Simulation summary

| Compound | Space group | System | experiment | Functional | Remark | Result |
|---|---|---|---|---|---|---|
| alpha-SnS | Pnma, no. 62 | - | smallest direct gap = 1.3 eV (orthorhombic, bulk), band gap = 1.05 eV (alpha-SnS, orthorhombic Pnma) | HSE06 | - | computed minimum vertical gap between the valence and conduction bands 1.48 eV; computed E_g^SOC 1.16 eV |
| orthorhombic MnGeO₄ | Cmmm, no. 65 | - | - | HSE06 | - | computed minimum vertical gap between the valence and conduction bands 2.97 eV |
| trigonal LaGeAsO₆ | P312, no. 149 | - | - | HSE06 | - | computed minimum vertical gap between the valence and conduction bands 6.07 eV |
| monoclinic palladium gallium oxide Pd₂Ga₂O₇ | C2/m, no. 12 | - | - | HSE06 | - | computed minimum vertical gap between the valence and conduction bands 2.56 eV |
| tetragonal magnesium cadmium antimonide Mg₄CdSb₁₀ | I4₁, no. 80 | - | - | HSE06 | - | computed minimum vertical gap between the valence and conduction bands 1.39 eV |
| monoclinic AgAuSiSe₃ | Cc, no. 9 | - | - | HSE06 | - | computed minimum vertical gap between the valence and conduction bands 2.22 eV |
| rhombohedral K₂Cu₃O₂Cl | R-3m, no. 166 | - | - | HSE06 | - | computed minimum vertical gap between the valence and conduction bands 3.23 eV |
| orthorhombic GeAsP | Pbam, no. 55 | - | - | HSE06 | - | computed minimum vertical gap between the valence and conduction bands 1.98 eV; calculated density 4.08 g/cc |
| SrCaAuBi | P4/nmm | - | - | r²SCANh | - | computed minimum vertical gap between the valence and conduction bands 0.97 eV; calculated density 7.53 g/cc; decomposition energy (negative if stable) 44 meV atom⁻¹ |
| rhombohedral ZnGe₂O₂N₂ | R-3m, no. 166 | - | - | HSE06+D3 | - | computed minimum vertical gap between the valence and conduction bands 4.02 eV; calculated density 5.87 g/cc; decomposition energy (negative if stable) 62 meV atom⁻¹ |
| orthorhombic Li₂CdGeO₄ | Pmn2₁, no. 31 | - | - | HSE06 | - | computed minimum vertical gap between the valence and conduction bands 4.36 eV; calculated density 4.67 g/cc; decomposition energy (negative if stable) -41 meV atom⁻¹ |
| rhombohedral barium lead ruthenium oxide Ba₃PbRuO₆ | R-3c, no. 167 | - | - | HSE06 | - | computed minimum vertical gap between the valence and conduction bands 1.70 eV |
| monoclinic calcium manganese phosphide Ca₃Mn₂P₄ | C2/m, no. 12 | - | - | HSE06 | - | computed minimum vertical gap between the valence and conduction bands 0.30 eV |
| trigonal Sb₂PTe₃I₃ | P31m, no. 157 | - | - | HSE06 | - | computed minimum vertical gap between the valence and conduction bands 1.26 eV |
| tetragonal sodium aluminum telluride NaAlTe₂ | I4/mcm, no. 140 | - | - | HSE06 | - | computed minimum vertical gap between the valence and conduction bands 2.03 eV |
| orthorhombic SiTe₂ | Fdd2, no. 43 | - | - | HSE06 | - | computed minimum vertical gap between the valence and conduction bands 1.95 eV |
| RbK2Au3P2 | R-3m | - | - | HSE06 | - | computed minimum vertical gap between the valence and conduction bands 1.66 eV; computed E_g^SOC 1.42 eV |
| MgNiO3 | R-3 | - | - | r²SCAN+U+rVV10 | - | computed minimum vertical gap between the valence and conduction bands 1.95 eV |
| cubic dysprosium lutetium oxide Dy₃LuO₆ | Ia-3, no. 206 | - | - | HSE06 | 4f levels left out | computed minimum vertical gap between the valence and conduction bands 5.34 eV; computed E_g^SOC 5.27 eV |
| monoclinic Cd₂Si₂AsP₃ | C2, no. 5 | - | - | HSE06 | - | computed minimum vertical gap between the valence and conduction bands 1.91 eV |
| BeIn2S4 | Fd-3m | - | - | HSE06 | - | computed minimum vertical gap between the valence and conduction bands 2.30 eV; calculated density 4.42 g/cc; decomposition energy (negative if stable) 103 meV atom⁻¹ |
| orthorhombic gallium aluminum nitride Ga₃AlN₄ | Pmn2₁, no. 31 | - | Ga3AlN4 (alloy, P63mc): band gap = 3.95 eV (film, 106 nm, 300 K, spectroscopic ellipsometry) | r²SCAN | - | computed minimum vertical gap between the valence and conduction bands 2.99 eV |
| monoclinic LaSbSiO₆ | P2₁/c, no. 14 | - | - | HSE06 | - | computed minimum vertical gap between the valence and conduction bands 4.72 eV; computed E_g^SOC 4.73 eV; calculated density 5.19 g/cc; decomposition energy (negative if stable) 53 meV atom⁻¹ |
| orthorhombic barium ruthenium oxide BaRu₂O₈ | Fddd, no. 70 | - | - | HSE06 | - | computed minimum vertical gap between the valence and conduction bands 1.44 eV |
| orthorhombic thallium copper thorium telluride TlCuThTe₃ | Cmcm, no. 63 | - | - | HSE06 | - | computed minimum vertical gap between the valence and conduction bands 1.71 eV |
| tetragonal barium beryllium phosphide BaBe₂P₂ | I4/mmm, no. 139 | - | - | r²SCAN | - | computed minimum vertical gap between the valence and conduction bands 0.59 eV |
| alpha-BiNbO₄ | - | spin-restricted | BiNbO4 (phase not stated): density = 7.297 g/cm³ (from XRD lattice parameters); BiNbO4 (P-1): optical gap = 3.36 eV (at an unstated temperature, by diffuse reflectance, on a polycrystal) | HSE06 | - | computed minimum vertical gap between the valence and conduction bands 4.53 eV; calculated density 7.24 g/cc |
| trigonal silver bismuth tin selenide AgBiSnSe₃ | P3m1, no. 156 | - | - | HSE06 | - | computed minimum vertical gap between the valence and conduction bands 0.63 eV |
| Tl3ZrSnSe4I | P21 | - | - | HSE06 | - | computed minimum vertical gap between the valence and conduction bands 1.97 eV; computed E_g^SOC 1.61 eV |
| CaTi2Ge2O9 | R-3c | - | - | PBEsol | - | computed minimum vertical gap between the valence and conduction bands 2.49 eV |
| rhombohedral aluminum chromium sulfide Al₃CrS₆ | R3, no. 146 | - | - | HSE06 | - | computed minimum vertical gap between the valence and conduction bands 2.99 eV |
| cubic PtSeS | F-43m, no. 216 | - | - | HSE06 | - | computed minimum vertical gap between the valence and conduction bands 1.81 eV; calculated density 7.61 g/cc; decomposition energy (negative if stable) 8 meV atom⁻¹ |